1. SnMoS4 [P-6m2], -1.2% biaxial strain in the (0001) plane: PBEsol0 calculated bandgap 1.41 eV
2. GaSe [P-6m2]: GW (G0W0@PBEsol) calculated bandgap 1.57 eV; vs observed: band gap = 2.0 eV (300 K)
3. Ga2AlPAs2 [Cm]: PBE0@PBE calculated bandgap 2.70 eV
4. CeTe3, ultrathin sheet, under an in-plane biaxial strain of +1%: r2SCAN+rVV10 calculated bandgap 0.00 eV
5. antifluorite K2Te, [001], [110] shear strain component = +2.25%: AM05 calculated bandgap 2.25 eV
6. MnCoNi6 [P4/mmm], -1% uniaxial strain along [001]: PBE calculated bandgap 0.00 eV
7. TiSi2O6 [C222], at 2 GPa: HSEsol calculated bandgap 6.09 eV
8. ZnLa2P2Te [P-6m2, hexagonal], biaxially strained by -0.75% in the (0001) plane: PBEsol calculated bandgap 1.10 eV
9. Cd4Hg2SeTe5 [P3m1, trigonal]: LDA calculated bandgap 0.00 eV
10. In2AsSb [P3m1, trigonal], biaxially strained by +1% in the (0001) plane: HSE06 calculated bandgap 0.00 eV; vs observed: InAs0.50Sb0.50 (alloy, zinc blende, F-43m): band gap = 0.11 eV (film, 5 K, magneto-infrared transmission)
11. InPS4 [I-4, tetragonal], under uniaxial strain of +3% in the [100] direction: LDA calculated bandgap 2.12 eV; vs observed: unstrained InPS4 (I-4): band gap = 3.44 eV
12. LaNbO4 [Cmmm, orthorhombic], keeping the YNbO4 lattice: r2SCAN calculated bandgap 2.45 eV; vs observed: unstrained LaNbO4 (monoclinic fergusonite, C2/c): band gap = 4.35 eV (powder, UV-vis diffuse reflectance)
13. LiLaZn4Ge4 [P4mm], +1.5% uniaxial strain along [110]: TPSS calculated bandgap 0.00 eV
14. CaAl2Si2 [P-3m1, trigonal], biaxially strained by +1% in the (0001) plane: PBEsol calculated bandgap 0.00 eV; vs observed: unstrained CaAl2Si2 (CaAl2Si2 type, P-3m1): band gap = 0 eV (a metal, no gap)
15. LiSr2LaTi4O12 [I4/mmm, tetragonal]: r2SCAN0 calculated bandgap 4.55 eV
16. I-AuBr [I41/amd], +2% biaxial strain in the (110) plane: HSE06@PBE calculated bandgap 2.38 eV
17. SnSi2CGe2 [P3m1, trigonal], at 8 gigapascals: HSE06 calculated bandgap 0.00 eV
18. HgZnS2 [P3m1, trigonal], [1-100], [11-20] shear strain component = +4.5%: HSE06@PBE calculated bandgap 1.19 eV
19. wurtzite GaSb [P6_3mc, hexagonal], under uniaxial strain of -1.2% in the [11-20] direction: AM05 calculated bandgap 0.00 eV; vs observed: GaSb (P63mc): band gap = 0.84 eV (nanostructure, monochromated valence EELS onset)
20. δ-H3AlO3, biaxially strained by -1% in the (001) plane: PBE calculated bandgap 5.85 eV
21. NaCrS2 [P-3m1, trigonal]: HSEsol calculated bandgap 2.30 eV
22. TlAlF4 [I4/mcm, tetragonal]: PBEsol calculated bandgap 4.12 eV
23. LiScCu2O4 [P4/mmm]: r2SCAN calculated bandgap 0.00 eV
24. MnZnAsF [P3m1, trigonal], at 6 gigapascals: r2SCAN calculated bandgap 0.00 eV
25. BN [P-6m2, hexagonal]: B3LYP calculated bandgap 6.08 eV; vs observed: optical gap = 6.04 eV (deep-UV cryogenic micro-photoluminescence of the exciton)
26. NaYbTe2 [R-3m, rhombohedral]: PBEsol calculated bandgap 0.00 eV
27. CdIn2GeO6 [P-6m2, hexagonal]: r2SCAN+D3(BJ) calculated bandgap 0.00 eV
28. Pb2SnTiO6 [Pmm2, orthorhombic], [100], [010] shear strain component = +4.5%: HSEsol calculated bandgap 2.99 eV
29. KMgBi [P4/nmm, tetragonal]: WC calculated bandgap 0.53 eV; vs observed: band gap = 0.02 eV (single crystal, 5.2 K, scanning tunnelling spectroscopy)
30. δ-WN [P-6m2], at 8 GPa: r2SCAN calculated bandgap 0.00 eV
31. Ge4Sn [C2/m, monoclinic]: LDA calculated bandgap 0.00 eV
32. Al3B5As8 [Cm, monoclinic], +2% equibiaxial strain in (010), other strain components zero: vdW-DF calculated bandgap 0.00 eV